DFT results

At the LDA level, ordered Hg0.75Zn0.25Te (Pm, No. 6) shows an energy of formation of -0.14 eV per atom.
According to GGA-PBEsol, Cr1 Ni8 V1 (P4/m, No. 83) (+2.4% biaxial strain parallel to (001)) has a lowest optical phonon at the zone centre (negative if imaginary) of 146.9 cm⁻¹.
According to EAM (force field), Mg2 Ti3 (R-3m, No. 166) (-2.4% biaxial strain parallel to (0001)) (remark: without LO-TO splitting) has a top optical phonon of 352 cm⁻¹.
According to MS2, TiMoSi3C5 (P3m1) (+2% biaxial strain in the (0001) plane) has a theoretical band gap of 0.00 eV.
According to OFR2, NaNbO3 (sodium metaniobate) (P4mm, No. 99) has a volume of 12.4 Å³ per atom. Measurements on NaNbO3 (Pbcm) find a volume of 11.88 Å³/atom (diffraction).
At the GGA-PBEsol level, Sm2ZnGa (P4/mmm) (remark: without LO-TO splitting) shows a top optical phonon of 134 cm⁻¹.
At the r²SCANh level, B1 C1 Na1 (P6_3/mmc, No. 194) (+1.5% biaxial strain parallel to (0001)) shows a theoretical smallest direct gap of 2.095 eV.
At the r²SCAN level, Ag1 Au2 Mg2 Sc2 Zn1 (P-4m2, No. 115) shows an energy of formation of -0.56 eV per atom.
According to HSE, Ge1 Ir1 Li1 Zr1 (F-43m, No. 216) has a theoretical band gap of 2.32 eV.
At the GLLB-SC level, Cd3MgSeTe3 (Pmm2) shows a hole mass (harmonic mean over directions) of 0.313 m_e.
At the GGA-PBEsol level, tetragonal potassium azide (-3% strain applied along the [100] axis) shows a static permittivity of 5.7. As measured, unstrained KN3 (I4/mcm) has a static permittivity of 6.9.
At the GGA-PBEsol level, SbNO (Cc) (+1% biaxial strain in the (001) plane) shows a theoretical smallest direct gap of 1.661 eV.
At the PBE0 level, Cl2 Li1 O4 Sb3 (Amm2, No. 38) (+2% biaxial strain parallel to (100)) (remark: without LO-TO splitting) shows a top optical phonon of 587 cm⁻¹.
At the GGA-PBEsol level, Ag2 Ge1 Hg1 Se4 (I-42m, No. 121) shows a volume of 25.8 Å³ per atom.
At the DD-r²SCANH level, SeOF2 (seleninyl difluoride) (P1, No. 1) shows a theoretical band gap of 7.30 eV.
At the OFR2 level, Ag1 Ba1 Ga1 Zn2 (I4mm, No. 107) shows a theoretical band gap of 0.00 eV.
According to r²SCAN, Al1 As2 In3 Sb2 (P3m1, No. 156) has a volume of 30.3 Å³ per atom.
At the r²SCAN+D3(BJ) level, Ti2SiAsTe2 (P-4m2) shows a volume of 20.7 Å³ per atom.
According to r²SCAN+rVV10, GeO (germanous oxide) (P4/nmm, No. 129) has a highest zone-centre vibration of the computed cell of 566.2 cm⁻¹.
At the r²SCAN level, N1 P3 Pt2 (P2_1, No. 4) (-1.5% strain applied along the [010] axis) shows a lattice constant a of 5.544 Å, a lattice constant b of 5.454 Å, a lattice constant c of 5.587 Å, a density of 9.773 g/cm³, a mean distance to the nearest neighbour of 2.036 Å and a shortest distance from Pt to its first shell of neighbours of 2.307 Å.
According to DD-RSH-CAM, Cd5 S3 Se3 Zn1 (R3, No. 146) has a theoretical band gap of 2.16 eV.
According to PET-OMat-S (machine-learned potential), C1 Mo1 V1 (P31m, No. 157) has an energy of formation of -0.37 eV per atom.
According to r²SCAN, Hf2 N1 Zr1 (Cmmm, No. 65) has a lattice constant a of 4.860 Å, a lattice constant b of 9.080 Å, a lattice constant c of 3.199 Å, a density of 10.87 g/cm³ and a mean distance to the nearest neighbour of 2.236 Å.
At the HSE level, As2 B2 Ga2 P1 Sb1 (P2, No. 3) shows a volume of 18.5 Å³ per atom.
At the r²SCAN level, Cl6 Li1 Sr1 Tl1 (P312, No. 149) shows a mean electronic relative permittivity of 3.166 and a long-wavelength refractive index (mean over directions) of 1.779.
At the HSE level, NiSi (Pmmn) (+4.5% shear strain between [010] and [100]) (remark: without LO-TO splitting) shows a top optical phonon of 421 cm⁻¹. As measured, NiSi (Pnma) has a highest zone-centre phonon of 398 cm⁻¹ (film, Raman scattering at room temperature).
At the HSE level, AlIn3NP3 (Cm) shows a theoretical band gap of 0.49 eV.
According to r²SCAN+D3(BJ), Br1 Mg1 N1 Sr1 (R-3m, No. 166) (remark: doubtful: it includes the strain energy of another functional's geometry) has an energy of formation of -1.36 eV per atom.
According to HSE, Zr3TiNb2N6 (C2/m) has a theoretical band gap of 0.00 eV.
According to LAK, Se1 Ti2 (P6_3/mmc, No. 194) (-1.2% biaxial strain parallel to (0001)) has a volume of 17.9 Å³ per atom. Experimentally, unstrained Se1 Ti2 (Pnnm) has a volume of 16.46 Å³/atom (diffraction).
At the HSE06+D3(BJ) level, Bi1 Ge1 Se1 Te2 (C2, No. 5) (-0.5% biaxial strain parallel to (001)) shows a volume of 29.7 Å³ per atom.
According to HSE, Ni2GeO4 (nickel orthogermanate) (Fd-3m, No. 227) (+1% biaxial strain parallel to (001)) has a net moment of 0.57 μB per atom.